{"formula": "Bi2O3", "sg": "P-3m1", "xc": "r²SCAN", "bulk modulus B [GPa]": 128, "measured": "Bi2O3 (alpha, monoclinic, P21/c): bulk modulus 85.4 GPa (powder, 300 K, high-pressure synchrotron XRD)"}
{"formula": "ordered SrSi0.5Ge0.5O3", "sg": "P4/mmm", "case": "1 + 1 superlattice", "xc": "GGA-PBEsol", "bulk modulus B [GPa]": 199}
{"formula": "RuWO4", "sg": "Cmmm", "case": "1 + 1 superlattice", "xc": "WC", "bulk modulus B [GPa]": 283}
{"formula": "ordered Co2PtAl1.5Ga1.5", "sg": "Pmmm", "case": "1 + 1 superlattice", "xc": "SevenNet-0 (machine-learned potential)", "remark": "doubtful: it relaxed to a cell whose proportions differ from the given one's by over 8%", "bulk modulus B [GPa]": 168}
{"formula": "LaGaTeSe", "sg": "Pm", "case": "2 + 2 superlattice", "xc": "MACE-MPA-0 (machine-learned potential)", "bulk modulus B [GPa]": 46}
{"formula": "ordered Sc3Hf0.5Zr0.5", "sg": "Pm", "case": "1 + 1 superlattice", "xc": "PET-OMAD-S (machine-learned potential)", "bulk modulus B [GPa]": 57}
{"formula": "SrAlBi2", "sg": "P4/mmm", "xc": "PET-MAD-S 1.6 (machine-learned potential)", "bulk modulus B [GPa]": 40}
{"formula": "ordered MnRhCoAl0.5Ga0.5", "sg": "P-4m2", "case": "1 + 1 superlattice", "xc": "LDA", "bulk modulus B [GPa]": 233}